DFT results

When the (11-20) face of rhombohedral TiHfCN (#160) (film 6.3 angstroms in thickness) is calculated with GGA-PBEsol, the electronic DOS in a window of about ±0.2 eV centered on the Fermi energy is 0.434 states/eV per atom.
When rhombohedral ScSbSe<sub>2</sub>Te (#160) is calculated with DFT-LDA, the theoretical minimum vertical band gap is 0.597 eV.
When the (10-11) face of rhombohedral Au<sub>4</sub>Ag (#166) (film 10.1 angstroms in thickness) is calculated with PBE+D4, the electronic DOS in a window of about ±0.2 eV centered on the Fermi energy is 0.281 states/eV per atom.
When orthorhombic ordered Sn<sub>0.25</sub>Si<sub>0.75</sub>O<sub>2</sub> (#71) is calculated with GGA-PBE, the formation energy is -2.22 eV/atom.
When monoclinic Bi<sub>2</sub>Sb<sub>2</sub>Se<sub>3</sub>Te<sub>3</sub> (#8) is calculated with GGA-PBE, the electron effective mass m* is 0.14 m_0.
When a neutral Li vacancy (site 1 of 5) in Li4Mg2SiSn (Cmm2) (32-atom cell) is calculated with PBE+D3(BJ) (remark: doubtful), the total magnetic moment per cell is 0.000 μB and the maximum local spin moment is 0.000 μB.
When Ta substituting for Ti (site 1 of 2) in MgCdTi2O6 (R3) (1 in 8) is calculated with GGA-PBEsol, the length of lattice vector a is 5.180 Å, the lattice parameter c is 14.29 Å, the average bond length at the dopant site (6 nearest neighbors) is 1.996 Å and the ΔV<sub>atom</sub>/V<sub>atom</sub> is 1.277 %.
We ran SCAN on the (010) face of orthorhombic In<sub>2</sub>GaAs<sub>2</sub>Sb (#44) (film 6.5 angstroms in thickness) (remark: doubtful: it includes the strain energy of another functional's geometry) and found that its surface energy is 0.60 J/m².
When a sheet of 3R-NbS2 (R3m) (1 layer) is calculated with PBE+D3(BJ), the work function φ is 6.06 eV.
We ran GGA-PBEsol on a Ge dopant on an As site (GeAs) (7-fold site) in orthorhombic zirconium diarsenide (#62) (dopant: Ge, 12.5%) and found that its electronic DOS in a window of about ±0.4 eV centered on the Fermi energy is 0.261 states/eV per atom.
We ran r²SCAN on a Ge dopant on a N site (GeN) (site 4 of 4) in α-trisilicon tetranitride (on 1 of 16 sublattice sites) and found that its theoretical largest energy gap near the Fermi level is 2.437 eV and its theoretical E<sub>LUMO</sub> − E<sub>HOMO</sub> is 1.064 eV. In the lab, undoped Si3N4 (P31c) shows an optical gap of 5.6 eV (powder, diffuse reflectance edge).
We ran vdW-DF-cx on the (100) surface of stishovite (SiO2) (P42/mnm) (6.3 Å film) and found that its E<sub>vac</sub> − E<sub>VBM</sub> is 8.85 eV. When SiO2 (amorphous) is measured, the ionisation energy is 9.4 eV.